DFT results

crystal	space group	functional	remark	result	measured
BeHg₃Te₄	I-42m	PBEsol	-	elastic constant C44 24.93 GPa; Poisson's ratio (Hill average) 0.326; longitudinal speed of sound in a polycrystal 3.040 km/s; transverse speed of sound in a polycrystal 1.545 km/s; elastic Debye temperature 164.6 K	-
LiAlSe2	I-42d	SevenNet-0 (machine-learned potential)	-	elastic constant C44 27.21 GPa; Poisson's ratio (Hill average) 0.276; longitudinal speed of sound in a polycrystal 4.240 km/s; transverse speed of sound in a polycrystal 2.358 km/s; elastic Debye temperature 271.1 K	-
Mg2SnTe3	P-3m1	r2SCAN	-	elastic constant C44 32.13 GPa; Poisson's ratio (Hill average) 0.255; longitudinal speed of sound in a polycrystal 3.989 km/s; transverse speed of sound in a polycrystal 2.286 km/s; elastic Debye temperature 247.5 K	-
CoCu	P-3m1	HSE06	-	elastic constant C44 -77.81 GPa; largest spin moment on one atom 2.120 μB	-
Nb₂VCr	P4/mmm	MACE-MPA-0 (machine-learned potential)	-	elastic constant C44 8.79 GPa; Poisson's ratio (Hill average) 0.431; longitudinal speed of sound in a polycrystal 5.468 km/s; transverse speed of sound in a polycrystal 1.902 km/s; elastic Debye temperature 258.8 K	-
rhombohedral lanthanum aluminium oxide	-	MACE-MPA-0+D3(BJ) (machine-learned potential)	doubtful: the cell is unstable against strain in DFT	elastic constant C44 108.7 GPa; Poisson's ratio (Hill average) 0.269; longitudinal speed of sound in a polycrystal 7.206 km/s; transverse speed of sound in a polycrystal 4.048 km/s; elastic Debye temperature 604.1 K	C44 = 121 GPa (Brillouin scattering and ultrasound)
Ti₂Fe₂In	P4/mbm	PET-OMat-S (machine-learned potential)	-	elastic constant C44 60.58 GPa; Poisson's ratio (Hill average) 0.319; longitudinal speed of sound in a polycrystal 5.254 km/s; transverse speed of sound in a polycrystal 2.711 km/s; elastic Debye temperature 363.3 K	-
Cr₂Co₂C	R-3m	MACE-MPA-0 (machine-learned potential)	-	elastic constant C44 79.03 GPa; Poisson's ratio (Hill average) 0.313; longitudinal speed of sound in a polycrystal 6.634 km/s; transverse speed of sound in a polycrystal 3.463 km/s; elastic Debye temperature 532.4 K	-
MoCr8	I4/mmm	PET-OMat-S (machine-learned potential)	-	elastic constant C44 93.00 GPa; Poisson's ratio (Hill average) 0.270; longitudinal speed of sound in a polycrystal 6.765 km/s; transverse speed of sound in a polycrystal 3.799 km/s; elastic Debye temperature 548.4 K	-
In₆NP₄As	P3m1	BEEF-vdW	-	elastic constant C44 25.29 GPa; Poisson's ratio (Hill average) 0.295; Vickers hardness (empirical estimate) 4.171 GPa; longitudinal speed of sound in a polycrystal 4.407 km/s; transverse speed of sound in a polycrystal 2.377 km/s; elastic Debye temperature 268.3 K	-
CsKCa₂As₂	P4mm	PET-OMat-S (machine-learned potential)	-	elastic constant C44 3.77 GPa; Poisson's ratio (Hill average) 0.317; longitudinal speed of sound in a polycrystal 3.216 km/s; transverse speed of sound in a polycrystal 1.665 km/s; elastic Debye temperature 167.9 K	-
Hf5Al4	P63/mcm	MACE-MPA-0 (machine-learned potential)	-	elastic constant C44 52.93 GPa; Poisson's ratio (Hill average) 0.273; longitudinal speed of sound in a polycrystal 4.514 km/s; transverse speed of sound in a polycrystal 2.525 km/s; elastic Debye temperature 312.3 K	-
copper niobium selenide (Cu₃NbSe₄)	I-42m	PET-OMAD-S (machine-learned potential)	-	elastic constant C44 17.47 GPa; Poisson's ratio (Hill average) 0.409; longitudinal speed of sound in a polycrystal 4.008 km/s; transverse speed of sound in a polycrystal 1.575 km/s; elastic Debye temperature 192.3 K	-
ZrTi₂W	P4/mmm	PET-MAD-S 1.6 (machine-learned potential)	-	elastic constant C44 27.52 GPa; Poisson's ratio (Hill average) 0.411; longitudinal speed of sound in a polycrystal 4.037 km/s; transverse speed of sound in a polycrystal 1.571 km/s; elastic Debye temperature 201.2 K	-
Cs₃Na₃As₂	P3m1	MACE-MPA-0 (machine-learned potential)	-	elastic constant C44 4.73 GPa; Poisson's ratio (Hill average) 0.226; longitudinal speed of sound in a polycrystal 2.270 km/s; transverse speed of sound in a polycrystal 1.351 km/s; elastic Debye temperature 129.6 K	-
MgTi2Pt9	P4/mmm	EAM (force field)	-	elastic constant C44 60.16 GPa; Poisson's ratio (Hill average) 0.398; longitudinal speed of sound in a polycrystal 4.036 km/s; transverse speed of sound in a polycrystal 1.661 km/s; elastic Debye temperature 224.3 K	-